Simulation summary

| formula | space group | case | observed | theory | remark | top optical phonon [cm⁻¹] |
|---|---|---|---|---|---|---|
| zinc-blende GaAs | F-43m | +2.4% uniaxial strain along [111] | unstrained GaAs (F-43m): highest zone-centre phonon 268.2 cm⁻¹ (far-infrared ellipsometry) | Tersoff (force field) | without LO-TO splitting | 345 |
| Ti2Se3 | R-3c | - | - | PET-OMat-S (machine-learned potential) | without LO-TO splitting | 318 |
| α-O | C2/m | at 1.5 GPa | - | PBEsol+D3(BJ) | without LO-TO splitting | 1607 |
| In3Al3P5Sb | Cm | - | - | r2SCAN | without LO-TO splitting | 428 |
| PbF3 | Fm-3m | - | - | r2SCAN | without LO-TO splitting | 506 |
| Cd2Zn3S3Se2 | Imm2 | +3% biaxial strain in the (010) plane, other dimensions held | - | PBEsol | without LO-TO splitting | 285 |
| Mg4ZnO5 | I4/mmm | - | - | rigid-ion Morse (force field) | without LO-TO splitting | 683 |
| Si3CSn2 | Imm2 | -0.75% biaxial strain in the (100) plane | - | r2SCAN | without LO-TO splitting | 533 |